Simulation summary

According to DFT-PBEsol, an Ag dopant on a Pd site (Ag$_\text{Pd}$) in cubic HfPdAl (space group F-43m) (doped with 25% silver) has an a-axis length of 6.159 angstrom, an average of the 8 shortest interatomic distances from the doping site of 2.690 angstrom and a relative variation of the volume per atom of 1.012 %.
At the DFT-r2SCAN level, LT-TiPtGe shows a mean atomic volume of 17.5 Å³/atom.
At the PET-MAD-S 1.6 (machine-learned potential) level, the (110) surface of zinc-blende CdTe (space group F-43m) (13.8 Å film) shows a surface energy of 0.29 J/m^2.
According to DFT-PBEsol, an orthorhombic TiAl$_2$(100) slab (space group Cmmm) (t$_{film}$ = 5.9 Å) has a surface energy of 1.91 J/m^2.
At the DFT-HSE06 level, cubic Cs$_2$PbGeCl$_6$ (space group Fm-3m) (remark: doubtful: it includes the strain energy of another functional's geometry) shows an enthalpy of mixing ΔH$_{mix}$ from the R3m end members CsGeCl$_3$ and CsPbCl$_3$ of 14.19 meV per atom.
According to DFT-PBE, CsH2PO4 (space group P21/m) has a D$_{calc}$ of 3.083 g/cm^3, a mean nearest-neighbor separation of 1.486 angstrom, an a-axis length of 4.975 angstrom, a lattice parameter b of 6.462 angstrom, a unit cell dimension c of 8.018 angstrom and a lattice parameter β (conventional cell) of 106.1 degrees. When it is measured, the density is 3.2 g/cm³ (monoclinic) and a = 7.912, b = 6.383, c = 4.882 Å (295 K, on the paper's own axes).
At the DFT-PBEsol level, the (0001) surface of ilmenite-type LiNbO3 (space group R-3) (9.4 Å film) shows a mean nearest-neighbor separation of 1.915 angstrom, a film thickness t from the outermost nuclear positions of 7.728 angstrom and a shortest interatomic distance d$_{min}$ of 1.881 angstrom.
At the PBE0 level, a tetragonal AlGaN$_2$(100) slab (space group P-4m2) (t$_{film}$ = 14.1 Å) shows a calculated band gap E$_g$ of 4.12 eV.
At the DFT (LDA) level, a nanosheet of rhombohedral GeCr$_2$SiTe$_6$ (space group R3) (2-layer stack) shows a cleaving energy of 0.20 J/m^2.
According to DFT-PBEsol, a trigonal BaGa$_4$Sn(11-20) slab (space group P3m1) (t$_{film}$ = 7.1 Å) has a calculated band gap E$_g$ of 0.00 eV.
According to PW91, an In dopant on a Mg site (In$_\text{Mg}$) in monoclinic Mg$_2$GaAl$_3$O$_8$ (space group C2/m) (1/4 substitution) (remark: doubtful: it includes the strain energy of another functional's geometry) has a substitution energy of 5.94 eV.
At the DFT-PBE level, a cuprite-type disilver oxide(111) slab (t$_{film}$ = 10.7 Å) shows a conduction band minimum below the vacuum level of 4.40 eV.
According to PBE+D3(BJ), a nanosheet of rhombohedral dibismuth tritelluride (space group R-3m) (thickness 1 layer) has a cleaving energy of 0.46 J/m^2.
According to DFT (LDA), a trigonal In$_3$P$_2$Sb(11-20) slab (space group P3m1) (t$_{film}$ = 4.4 Å) (remark: doubtful: it includes the strain energy of another functional's geometry) has a surface energy of 0.50 J/m^2.
According to DFT (LDA), a tetragonal Pb$_2$SSe(110) slab (space group P4mm) (t$_{film}$ = 15.3 Å) has a calculated band gap E$_g$ of 0.66 eV. Experimentally, bulk PbS0.5Se0.5 (alloy, Fm-3m) has a band gap of 0.33 eV (300 K).
According to DFT-r2SCAN, a CsCl-type SiRu(110) slab (space group Pm-3m) (t$_{film}$ = 10.3 Å) has a work function φ of 4.94 eV.
At the PBE+D3(BJ) level, a Zn dopant on a Ga site (Zn$_\text{Ga}$) in hexagonal InGaS$_2$ (space group P-6m2) (1/8 substitution) shows an a-axis length of 3.748 angstrom, a unit cell dimension c of 15.43 angstrom and a relative variation of the volume per atom of -1.118 %.
According to DFT-PBEsol, an orthorhombic LaNiSi$_2$(001) slab (space group Cmcm) (t$_{film}$ = 8.2 Å) has a work function φ of 3.88 eV.
At the DFT-PBE level, a nanosheet of 1T-tantalum disulphide (3-layer stack) shows a N(E) within ~0.2 eV of E$_F$ of 0.482 states/eV per atom.
At the DFT-PBEsol level, a neutral Cs-on-Rb antisite defect (Cs$_\text{Rb}$) in tetragonal CsRbI$_2$ (space group P4/mmm) (simulation box of 32 atoms) shows an avg. 1NN radial relaxation around the defect (+ outward, − inward) of 0.041 angstrom and a displacement d$_{max}$ of the most displaced host atom of 0.042 angstrom.
According to MACE-MPA-0+D3(BJ) (machine-learned potential), rhombohedral InAl$_2$GaO$_6$ (space group R3) has a mean atomic volume of 9.8 Å³/atom.
According to DFT-PBE, orthorhombic WMo$_2$Si$_6$ (space group C222) (remark: without LO-TO splitting) has a maximum zone-center phonon frequency (no LO-TO splitting) of 411 cm⁻¹.
At the DFT-PBEsol level, a tetragonal Li$_3$Cl$_2$I(110) slab (space group I4/mmm) (t$_{film}$ = 13.7 Å) shows a calculated band gap E$_g$ of 4.66 eV.
At the PBE+D3(BJ) level, a nanosheet of monoclinic Hf$_2$VS$_4$Se$_2$ (space group Cm) (2-layer stack) (remark: doubtful) shows a work function φ of 5.77 eV.